Computed values

At the PET-OMat-S (machine-learned potential) level, a neutral Ga-site vacancy (V_Ga) (site 1 of 4) in monoclinic InGa2N3 (space group Cm) (24 atoms per supercell, pure elements as reference) shows a formation enthalpy of 7.1 eV.
According to revPBE, orthorhombic K2TiWO6 (space group Amm2) (remark: doubtful: the average over energy may be far from the value at the Fermi level itself, and can even change the other way) has a DOS near E_F (about ±0.4 eV) of 0.043 states/eV per atom.
According to PBE+D3(BJ), tetragonal WV2MoO10 (space group P-4) has a calculated band-gap energy of 0.2 eV.
At the PBEsol level, the (110) surface of RuIr (space group P4/mmm) (5.7 Å film) shows a surface energy of 3.6 J/m^2.
At the optB86b-vdW level, a sheet of monoclinic WSSe (space group Pm) (2L) (remark: doubtful) shows a VBM depth below vacuum of 5.2 eV.
According to PBE, the (001) facet of monoclinic GeSnO4 (space group P21/c) (film 10.3 angstroms in thickness) has a calculated smallest valence-to-conduction band gap at the same k-point of 1.105 eV.
At the LDA level, Pt2GeSi (space group Cm) shows a mean atomic volume of 15 A^3/atom.
At the PW91 level, the (110) facet of β′-AgCd (film 7.0 angstroms in thickness) (remark: doubtful: it includes the strain energy of another functional's geometry) shows a surface energy of 0.7 J/m^2.
At the EAM (force field) level, CoPdNi2 (space group C2/m) (remark: without LO-TO splitting) shows a highest optical phonon frequency at Γ of 284 cm⁻¹.
According to PBEsol, orthorhombic Sc3Ta3Al2N2 (space group Amm2) has a lattice parameter a of 8.623 Å, a lattice parameter b of 3.235 Å and a c-axis length of 11.02 Å.
At the LDA level, cubic Ti2MoAl (space group Fm-3m) shows a DOS near E_F (about ±0.2 eV) of 0.696 states/eV per atom and a mean carrier speed at the Fermi energy of 3.177 10⁵ m/s.
According to PET-OMat-S (machine-learned potential), a neutral Ni-site vacancy (V_Ni) (next to 6 Fe and 6 Ni) in orthorhombic NiFe (space group Fmmm) (32-atom host supercell, Ni-rich regime) has a formation enthalpy of 1.8 eV.
At the WC level, the (001) facet of orthorhombic Fe2CoPt (space group Cmcm) (film 8.1 angstroms in thickness) shows a work function Φ of 4.8 eV.
At the r2SCAN level, MnVO4 (space group Cmcm) shows a net magnetic moment μ of 0.7 μ_B/atom.
As measured, bulk PbS0.5Se0.5 (alloy, Fm-3m) has a band gap of 0.33 eV (300 K). At the HSE06@PBE level, the (100) facet of tetragonal Pb2SSe (space group P4/nmm) (film 4.3 angstroms in thickness) shows a calculated smallest valence-to-conduction band gap at the same k-point of 2.378 eV.
At the PET-MAD-S 1.6+D3(BJ) (machine-learned potential) level, a sheet of rhombohedral Sb2Se3 (space group R-3m) (2 layers) shows a cleaving energy of 0.4 J/m^2.
At the HSE06+D3(BJ)-ATM level, Ti substituting for Nb (site 2 of 2) in LaYNb2O8 (space group C2) (1 in 4) (remark: doubtful) shows a net spin magnetisation per cell of 1 Bohr magnetons and a largest on-site spin moment of 0.330 Bohr magnetons.
At the PBE level, the (110) facet of orthorhombic HfTiGe2Si2 (space group F222) (film 4.4 angstroms in thickness) shows a work function Φ of 4.5 eV.
At the optB86b-vdW level, the (100) surface of RuSeTe (space group Pmn21) (3.9 Å film) shows a work function Φ of 4.9 eV.
At the PET-OMAD-S+D3(BJ) (machine-learned potential) level, cubic B4As3N (space group P-43m) shows a B_0 of 180 GPa.
At the PET-OMat-S (machine-learned potential) level, neutral antisite Si on the C sublattice (Si_C) (site 2 of 5) in trigonal SnSi4C5 (space group P3m1) (40 atoms per supercell, pure elements as reference) shows a formation enthalpy of 3.3 eV.
According to PBE, the (11-20) facet of trigonal InGaAlAs3 (space group P3m1) (film 6.3 angstroms in thickness) has a VBM depth below vacuum of 5.1 eV.
According to PBE, Pd replacing Pt (Pd_Pt) in trigonal PtCuAl3 (space group P3m1) (doped at 1 in 9, biaxially strained by +2% in the (0001) plane) has a lattice parameter a of 4.325 Å, a c-axis length of 5.036 Å, an avg. dopant–NN distance (11 neighbors) of 2.693 Å and a relative variation of the volume per atom of 0.004 %.
At the r²SCAN+D3(BJ)-ATM level, Ga3AlAs2P2 (space group Cm) shows an E_f of -0.5 eV/atom.